CuMnO2 (No. 12); HSE06; Mn spin moment 3.32 μ_B; vs experimental value: ordered moment 3.03 μB (for Mn, 4 K, neutron powder diffraction)
ErSi2 (No. 191); revTPSS; enthalpy of formation -0.6 eV/atom
α-NaSbS2; r²SCAN; cohesion energy 3.18 eV/atom
GdRh (No. 221); BEEF-vdW; unit cell dimension a 3.489 Å; vs experimental value: a = 3.435 Å (diffraction)
Cs2PdSe8 (I41/acd); MS2; cell volume per atom 35 Å^3/atom
KAg2SbS3 (P-1); HSE06+D3; theoretical band gap 2.5 eV
LiH (Fm-3m), on the r2SCAN structure; r²SCAN with independent particles and r²SCAN's gap; electronic part of the relative permittivity (εel) 3.81; vs experimental value: electronic permittivity 3.61
BaV6O11 (No. 194); r²SCANh; V spin moment 1.48 μ_B
Cs2AgBiBr6 (Fm-3m); revPBE; unit cell dimension a 11.727 Å; vs experimental value: a = 11.271 Å (double perovskite)
quartz-type GaAsO4; PBEsol, Reuss's bound, as under hydrostatic pressure; compression modulus 33 GPa
Zn3As2 (No. 137); vdW-DF2; cell volume per atom 24 Å^3/atom; vs experimental value: volume 20.33 Å³/atom (diffraction)
H4B2O4 (P21/c); HSE06+D3; theoretical band gap 6.3 eV
LiLuF4 (I41/a); BEEF-vdW; shear modulus (isotropic average) 35.2 GPa; isotropic Young's modulus 92.0 GPa; Poisson's ratio of a randomly oriented polycrystal 0.306; elastic stiffness c11 126 GPa; elastic stiffness c12 48.9 GPa; elastic stiffness c13 54.4 GPa
EuIrGe3 (No. 107); HSE06+D3; magnetic moment 1.4 Bohr magnetons per atom; vs experimental value: saturation moment per atom 1.4 μB (single crystal, in a saturating field, high-field magnetization)
CrB (No. 63); revPBE; magnetic moment 0.0 Bohr magnetons per atom
YAlO3 (Pnma); PBE0; theoretical smallest direct gap 8.22 eV